Calculated properties

L12 Pt3In (Pm-3m) | PBEsol | atomic volume: 15.9 Å^3/atom; vs lab value: volume = 15.86 Å³/atom (diffraction)
LaAlTe2 (Pm) | LDA | atomic volume: 27.5 Å^3/atom